Calculated properties

Compound; Symmetry; Case; Functional; Remark; Result; experimental value
Ni3Sn2Sb2; C2/m, #12; (001) slab, 10.2 Å slab; PW91; -; calculated band gap 0.00 eV; -
HfTa3C4; Pm-3m, #221; B-for-C substitution (next to 2 Hf and 4 Ta), sublattice concentration 1/16; SevenNet-l3i5 (machine-learned potential); -; ΔE_sub 0.55 eV; -
Hf2SnSiO8; I-4m2, #119; neutral Hf vacancy (8-fold site), supercell of 24 atoms; DFT-PBEsol; -; "mean outward displacement of first-shell atoms from the defect site 0.276 Å; largest displacement of a host atom 0.402 Å"; -
cubic gallium(III) arsenide; -; neutral H interstitial, Ga-rich case, periodic cell with 32 atoms; DFT-r2SCAN; doubtful; energy of formation 2.03 eV; -
ordered Ge1.5Si1.5N4; R-3m, #166; -; DFT-r2SCAN; -; E_form -0.51 eV/atom; -
C; Fmmm; -; r2SCAN+rVV10; -; cell volume per atom 8.8 Å³ per atom; volume 8.74 Å³/atom (diffraction)
ordered In0.5Ga0.5Sb; P3m1, #156; (11-20) slab, 4.5 Å slab; DFT-PBE; doubtful: it includes the strain energy of another functional's geometry; specific surface energy 0.27 J/m2; -
indium(III) nitride; F-43m, #216; (110) slab, 3.5 Å slab; DFT-PBEsol; -; ionization potential 5.49 eV; -
pseudobrookite-type trititanium pentaoxide; -; (001) slab, 9.9 Å slab; DFT-r2SCAN; doubtful: it includes the strain energy of another functional's geometry; specific surface energy 1.35 J/m2; -
TaNO; C2/m; (100) surface, 18.6 Å film; HSE06@PBE; -; calculated minimum direct energy gap 3.766 eV; bulk TaNO (C2/m): smallest direct gap 2.59 eV (powder, optical)
tetragonal CsO2; I4/mmm; (100) surface, 11.2 Å film; DFT-PBE; -; vacuum work function 3.66 eV; -
In4GaAlN6; Cm, #8; -; MACE-MPA-0 (machine-learned potential); -; Debye temperature Θ_D from the average sound velocity 438.9 K; -
TlSbPF; R3m, #160; Ge-for-Sb substitution, sublattice concentration 1/7; DFT (LDA); doubtful; "total spin moment m_s of the cell 0.375 μ_B; largest local spin magnetic moment μ_spin 0.088 μ_B"; -
InAlPSb; P3m1, #156; neutral P vacancy, supercell of 36 atoms; DFT-PBEsol; -; "mean outward displacement of first-shell atoms from the defect site -0.338 Å; largest displacement of a host atom 0.738 Å"; -
Fe2PtPd; Pmmm, #47; -; DFT-PBEsol; -; cell volume per atom 13.3 Å³ per atom; -
9R-zinc(II) sulfide; -; (11-20) slab, 3.7 Å slab; DFT (LDA); -; ionization potential 6.37 eV; ZnS (phase not stated): ionisation energy 7.5 eV
α-cristobalite SiO2; P41212; (100) surface, 5.1 Å film; DFT-HSE06; -; electron affinity (EA) 2.47 eV; SiO2 (phase not stated): electron affinity 0.9 eV
beta-Sn; I41/amd; (001) surface, 11.1 Å film; DFT-r2SCAN; doubtful; average DOS within approximately ±0.2 eV of the Fermi level 0.426 states/eV per atom; -
CoCuGaAs; Pmn21, #31; (010) slab, 17.3 Å slab; RPBE; -; average DOS within approximately ±0.2 eV of the Fermi level 0.541 states/eV per atom; -
InAl2P2As; P3m1, #156; neutral As on the Al site (next to 3 As and 1 P), supercell of 54 atoms; DFT-PBEsol; -; "mean outward displacement of first-shell atoms from the defect site 0.115 Å; largest displacement of a host atom 0.144 Å"; -
WTaSe4; P-6m2, #187; neutral Se on the Ta site, 24-atom cell, μ_i = μ_i(pure element); DFT-PBEsol; doubtful: it includes the strain energy of another functional's geometry; energy of formation 3.65 eV; -
ordered Al0.5Ga0.5P; P3m1, #156; (11-20) slab, 3.9 Å slab; DFT (LDA); -; electron affinity (EA) 4.06 eV; -
Cu2GaAl2; P3m1, #156; (11-20) slab, 4.1 Å slab; DFT-PBEsol; -; "⟨d_NN⟩ 2.486 Å; slab thickness d between the centres of the outermost atoms 2.301 Å; shortest interatomic contact 2.479 Å"; -
MgZrInC; P-6m2, #187; B-for-C substitution, sublattice concentration 1/8; DFT-r2SCAN; -; "cell length a 3.396 Å; lattice parameter c 14.90 Å; mean distance between the dopant and its 6 nearest neighbours 2.318 Å; volumetric strain based on volume per atom 1.202 %"; -
PtPd5Si3; Amm2, #38; -; DFT-PBEsol; -; E_form -0.77 eV/atom; -
α-titanium; -; (0001) slab, 18.6 Å slab; DFT-r2SCAN; doubtful: it includes the strain energy of another functional's geometry; specific surface energy 2.21 J/m2; Ti (P63/mmc): mean surface energy 1.7 J/m²
Sc2CO; P-6m2; (11-20) surface, 5.7 Å film; DFT-PBEsol; -; specific surface energy 1.32 J/m2; -
wurtzite cuprous chloride; -; (10-10) slab, 6.6 Å slab; DFT-PBEsol; doubtful: it includes the strain energy of another functional's geometry; specific surface energy 0.08 J/m2; -
Mg2SnS3; P-3m1, #164; (10-10) slab, 9.8 Å slab; HSE06@PBE; -; calculated band gap 1.60 eV; -
ordered Mg0.25Cd0.75; -; (111) slab, approximately 10 Å thick; PBEsol+SOC; -; average DOS within approximately ±0.2 eV of the Fermi level 0.447 states/eV per atom; -
rocksalt indium(III) phosphide; -; (110) slab, 9.8 Å slab; DFT-PBE; -; vacuum work function 4.62 eV; InP (F-43m): work function 4.65 eV ((110) face)
InGa2Al3As2P4; P1; neutral Ga-on-Al antisite (site 2 of 3), 36-atom cell, from the pure elements; MACE-MPA-0 (machine-learned potential); -; energy of formation 0.35 eV; -